DFT results

## (010)-oriented Cs1 F1 H2 Na2 surface in #71, film thickness 9.2 Å
HISS+SOC results
calculated Eg^dir: 4.278 eV

## Fr1 Lu1 S2, thin (11-20)-oriented layer, approximately 8 Å thick, indexed in the ordered unit cell, with Cs on the outermost Fr sites
SG4 results
calculated Eg^dir: 2.384 eV

## (001)-oriented ordered Sc0.75In0.25N surface in #59, film thickness 12.7 Å
DFT-HSE06 results
calculated Eg^dir: 0.730 eV

## MgZnO2 in I41/amd, (001) surface, 6.4 Å film
DFT-PBEsol results
calculated Eg^dir: 2.736 eV
measured: MgZnO2 (alloy, P63mc): band gap = 4.5 eV (film)

## Fr2 Ni3 S4 in #69
DFT-HSE06 results
calculated Eg^dir: 2.786 eV

## As1 Ir1 Te1, thin (010)-oriented layer, approximately 12 Å thick, with Se on the outermost Te sites
DFT-HSE06 results
calculated Eg^dir: 1.536 eV

## (010)-oriented Cd2 O1 S1 surface in #8, film thickness 9.7 Å
r²SCAN+D3(BJ) results
calculated Eg^dir: 1.264 eV

## (010)-oriented Hg1 I4 Sn1 Tl2 surface in #12, film thickness 9.3 Å
DFT-HSE06 results
calculated Eg^dir: 2.889 eV

## (010)-oriented Cd2 Pb1 Se1 Te2 surface in #8, film thickness 6.8 Å
HSE12s results
calculated Eg^dir: 1.996 eV

## (11-20)-oriented ordered Mg0.25Hg0.25Zn0.5S surface in #160, film thickness 9.8 Å
DFT-PBEsol results
calculated Eg^dir: 1.730 eV

## (11-20)-oriented Cd1 Mg1 Se3 Zn1 surface in #156, film thickness 10.4 Å
TASK results
calculated Eg^dir: 3.205 eV

## (100)-oriented As2 F2 O1 Sr2 Ti2 surface in #139, film thickness 4.0 Å
DFT-r2SCAN results
remark: doubtful: the gap is so narrow that the bands may be crossed or inverted
calculated Eg^dir: 0.246 eV